crystal & space group & system & experiment & theory & remark & result \\
\hline
LiAg3Rh2O6 (lithium silver rhodium oxide) & #12 & under uniaxial strain of +3% in the [001] direction & - & PBE & - & average volume per atom 12.8 Å³ per atom \\
K2OsBr6 & Fm-3m & -2% uniaxial strain along [001] & - & RPBE & - & magnetization M 0.22 μB per atom \\
WAl2 intermetallic & #225 & cell parameters taken from TaAl2 & - & r2SCAN & - & ⟨vF⟩ 3.794 10⁵ m/s \\
beta-Si3N4 & P63/m & -3% uniaxial strain along [1-100] & unstrained Si3N4 (beta, P63/m): highest zone-centre phonon = 1045 cm⁻¹ (ceramic, 300 K, micro-Raman) & CHGNet 0.3.0 (machine-learned potential) & without LO-TO splitting & highest phonon wavenumber at q = 0 (without LO–TO splitting) 960 cm-1 \\
Zr2SiPb & #31 & under uniaxial strain of -1% in the [010] direction & - & MACE-MPA-0 (machine-learned potential) & - & average volume per atom 21.3 Å³ per atom \\
Ba2SrTi3O9 & Amm2 & - & - & MACE-MPA-0+D3(BJ) (machine-learned potential) & - & average volume per atom 12.7 Å³ per atom \\
La2ScAlO6 (lanthanum scandium aluminum oxide) & #123 & - & - & SevenNet-l3i5+D3(BJ) (machine-learned potential) & - & average volume per atom 12.1 Å³ per atom \\
ScMn2AlAs & I4mm & - & - & PBEsol & - & average volume per atom 15.3 Å³ per atom \\
AgAsO3 & R3m & - & - & PBEsol & without LO-TO splitting & highest phonon wavenumber at q = 0 (without LO–TO splitting) 872 cm-1 \\
V6SiAs & #200 & under uniaxial strain of -1.5% in the [001] direction, other dimensions fixed & - & PBEsol & - & D(E) averaged from about 0.2 eV below to about 0.2 eV above EF 1.052 states/eV per atom \\
Ti3Mo3C2N4 & #164 & - & - & r2SCAN+D3(BJ)-ATM & - & D(E) averaged from about 0.4 eV below to about 0.4 eV above EF 0.429 states/eV per atom \\
TaZrSi2 (tantalum zirconium silicide) & #166 & +1% biaxial strain parallel to (0001) & - & PBEsol & without LO-TO splitting & highest phonon wavenumber at q = 0 (without LO–TO splitting) 371 cm-1 \\
CrFeBr6 (chromium iron bromide) & - & atomically thin sheet, under an in-plane biaxial strain of -0.8% & - & PBE & not the ground state & ionization energy 6.50 eV \\
Zn2HfSnN4 & Pc & - & - & PBE & - & shortest center-to-vertex distance in the Sn coordination polyhedron 2.083 Å; distance from Sn to its farthest first-shell neighbor 2.093 Å \\
AlB2N2P & #8 & under uniaxial strain of -0.5% in the [001] direction & - & r2SCAN & - & calculated bandgap 0.89 eV \\
MgSc2GeO6 & P4/mmm & - & - & PBEsol & - & ΔHf -2.34 eV atom⁻¹ \\
FeNiB2 (iron nickel boride) & #38 & under uniaxial strain of -1% in the [010] direction & - & PBEsol & - & magnetization M 0.21 μB per atom \\
ordered Mg0.5Cd0.25Zn0.25O & #156 & P3m1 atomic arrangement with 20% mixed pairs & - & PBEsol & - & ΔE relative to the P3m1 ordered structure (40% unlike pairs) 7.384 meV per atom \\
ordered Hf0.5Zr0.5C & #166 & - & - & rVV10 & - & D(E) averaged from about 0.2 eV below to about 0.2 eV above EF 0.146 states/eV per atom \\
tetrataenite (NiFe) & - & - & volume = 11.49 Å³/atom (diffraction) & r2SCAN & - & average volume per atom 11.2 Å³ per atom \\
MnFeCr4O8 & Imm2 & - & - & PBE+U & - & magnetization M 0.07 μB per atom \\
Na3Hg & Fm-3m & - & Na3Hg (α, Na3As type, P63/mmc): density = 3.56 g/cm³ (307 K, X-ray density from lattice parameters) & PBEsol & - & lattice parameter a 7.586 Å; ρ 4.102 g/cc; mean nearest-neighbour (NN) spacing 3.285 Å; shortest center-to-vertex distance in the Na coordination polyhedron 3.285 Å; distance from Na to its farthest first-shell neighbor 3.285 Å \\
Cd2Bi2O7 (cadmium bismuth oxide) & #227 & - & - & LDA & - & calculated bandgap 0.00 eV \\
PbGe2SnTe5 & #156 & +3% biaxial strain in (0001), no Poisson relaxation & - & PBE & - & D(E) averaged from about 0.2 eV below to about 0.2 eV above EF 0.485 states/eV per atom \\
ordered W0.25Mo0.75S2 & #187 & -1% biaxial strain parallel to (0001) & - & PBE+D3(BJ) & - & directionally averaged hole effective mass (harmonic mean) 0.763 m₀; elastic strain energy 3.431 meV per atom; average in-plane stress (tensile positive) -2.998 GPa \\
Hf3ZrO8 & Pmm2 & - & - & LDA & - & electron effective mass 0.89 m₀ \\
MnTe & Cmcm & -2.4% uniaxial strain along [010] & unstrained MnTe (hexagonal, P63/mmc): density = 6 g/cm³ (298 K) & PBEsol & - & lattice parameter a 3.924 Å; unit cell dimension b 7.213 Å; length of lattice vector c 5.848 Å; ρ 7.325 g/cc; mean nearest-neighbour (NN) spacing 2.736 Å; shortest center-to-vertex distance in the Te coordination polyhedron 2.736 Å \\
Zr3SnO8 (zirconium tin oxide) & #121 & - & - & GW (G₀W₀@PBE) & - & calculated bandgap 5.01 eV \\
zinc thiogallate & #111 & - & - & PET-OMAD-S+D3(BJ) (machine-learned potential) & - & average volume per atom 19.5 Å³ per atom \\
yttrium platinum bismuthide & #216 & under uniaxial strain of +1% in the [111] direction & - & optB88-vdW & - & average volume per atom 25.8 Å³ per atom \\
ordered Ge0.25Si0.75O2 & #5 & +2% biaxial strain parallel to (001) & - & MACE-MPA-0+D3(BJ) (machine-learned potential) & - & elastic strain energy 2.095 meV per atom; average in-plane stress (tensile positive) 1.120 GPa \\
LiFeH4 (lithium iron hydride) & #65 & - & - & LAK & - & magnetization M 0.32 μB per atom \\